Ca2MgSbAs (Cmc2_1, #36)
functional: DFT-r2SCAN
enthalpy of formation: -1.15 eV per atom

Y4Se3SCl4 (Fmm2, #42), +1.5% [100]/[001] shear strain
functional: r2SCAN+D3(BJ)
E_strained − E_unstrained: 0.142 meV atom⁻¹
shear stress τ: 0.109 GPa

NbMo3 (P4/mmm, #123)
functional: DFT (LDA)
electronic density of states near the Fermi level (within about 0.4 eV): 0.542 states/eV per atom

Ag3Sb (Pmmn, #59)
functional: r2SCAN+D4
electronic density of states near the Fermi level (within about 0.4 eV): 0.200 states/eV per atom

Mg4SnTe5 (I4/mmm)
functional: MACE-MPA-0 (machine-learned potential)
mean atomic volume: 28.1 Å³ per atom

Ga4SiGeTe2 (I-4)
functional: r2SCAN-L
enthalpy of formation: -0.21 eV per atom

Mg2BeHgZn2S6 (C2, #5)
functional: DFT-HSE06
remark: doubtful: it includes the strain energy of another functional's geometry
enthalpy of formation: -1.03 eV per atom

rhombohedral perovskite KNbO3, +1.5% [1-100] uniaxial strain
functional: TM
mean atomic volume: 13.2 Å³ per atom
expt.: unstrained KNbO3 (P4mm): volume 12.98 Å³/atom (diffraction)

HfZrTiTe6 (R3, #146)
functional: HSE06+D3(BJ)
mean atomic volume: 26.8 Å³ per atom

In2GaSb3 (P3m1, #156)
functional: DFT (LDA)
mean atomic volume: 31.3 Å³ per atom

Mn2InSbO6 (R3)
functional: PET-OMat-S (machine-learned potential)
remark: not the ground state
mean atomic volume: 12.4 Å³ per atom

NbTi3Si4 (Pm, #6)
functional: DFT-PBEsol
remark: without LO-TO splitting
maximum zone-center phonon frequency (no LO-TO splitting): 464 cm-1

Hf3ZrGeSi (C2)
functional: DFT-r2SCAN
enthalpy of formation: -0.77 eV per atom

Al2TeS (C2/m, #12)
functional: LDA (VWN)
remark: doubtful: it includes the strain energy of another functional's geometry
E_mix (ref. AlTe and AlS, both P-3m1): 34.76 meV atom⁻¹

Hf3S2Se3Te (Cm, #8)
functional: GW (G0W0 from r2SCAN)
calculated smallest direct gap: 0.880 eV

RbNaTeCl6 (P312, #149), -3.6% strain along the [1-100] axis, no transverse cell relaxation
functional: DFT-PBEsol
E_strained − E_unstrained: 2.560 meV atom⁻¹
uniaxial normal stress (compression negative): -0.704 GPa

Be2Zn3CdS4Te2 (P1, #1)
functional: DFT-PBEsol
mean atomic volume: 20.7 Å³ per atom

Al4GaN5 (Immm, #71), -2.4% biaxial strain parallel to (001)
functional: DFT-HSE06
calculated Eg: 4.67 eV

IrAl4 (R-3m, #166)
functional: DFT-PBEsol
calculated Eg: 0.00 eV

CaZnAl4 (F-43m, #216)
functional: DFT-PBEsol
remark: without LO-TO splitting
maximum zone-center phonon frequency (no LO-TO splitting): 405 cm-1

Sc6Sn2SiTe3 (C2/m), at 1.5 GPa
functional: HSEsol+SOC
calculated Eg: 0.00 eV

NaAl2S3I (Cm, #8), -1.5% biaxial strain parallel to (001)
functional: DD-r2SCANH
calculated smallest direct gap: 4.635 eV

Y2Zr2Ir4AlGa (C222, #21)
functional: DFT-r2SCAN
mean atomic volume: 19.8 Å³ per atom

SrMnRhAs2 (F222, #22)
functional: SevenNet-0 (machine-learned potential)
enthalpy of formation: -0.70 eV per atom